First-principles data

1. Sr4Sb2O (I4/mmm), on the lattice of Ba4Sb2O: HSE06@PBE calculated smallest valence-to-conduction band gap at the same k-point 1.669 eV
2. Mg<sub>3</sub>Zn<sub>5</sub>Se<sub>8</sub> (Pm): MACE-MPA-0 (machine-learned potential) bulk modulus 52 GPa
3. LaHg<sub>2</sub> (P6/mmm): LAK mean atomic volume 29 Å3/atom [experimental value: volume = 25.83 Å³/atom (diffraction)]
4. Ag2TaSbO6 (R-3): PBE (remark: without LO-TO splitting) top zone-centre optical mode 819 cm^-1
5. SnSiGe2 (I-42d): r²SCAN calculated VBM–CBM gap 0.7 eV
6. Si<sub>3</sub>C<sub>2</sub>Ge (I-4m2), (001) biaxial strain, ε = -4.5%: PBEsol mean atomic volume 12 Å3/atom
7. Mo2C (Pbcn), +1% biaxial strain in the (001) plane: PBE density of electronic states g(E) within roughly 0.4 eV on either side of the Fermi level 0.568 states/eV per atom
8. MgCdS<sub>2</sub> (P3m1), +1.5% strain applied along the [11-20] axis: PBE total energy per atom referenced to zero strain 0.791 meV per atom, stress along the uniaxial loading direction (positive for tension) 0.754 GPa
9. hcp Ti, (0001) biaxial strain, ε = +2.4%: LDA lowest zone-center optical phonon frequency (negative if imaginary) 123.5 cm^-1
10. As<sub>2</sub>Sb<sub>2</sub>SeTe<sub>5</sub> (Pm), (001) biaxial strain, ε = +1%: PBE+D3(BJ) total energy per atom referenced to zero strain 1.296 meV per atom, mean in-plane normal stress in the tension-positive convention 0.726 GPa
11. HfSnS<sub>3</sub>O (Cm), ε = +3.6% along [010], all other strain components zero: HSE06@PBE calculated VBM–CBM gap 1.4 eV
12. MgPtO<sub>2</sub> (R-3m): PBE ΔH<sub>f</sub> -1.4 eV atom⁻¹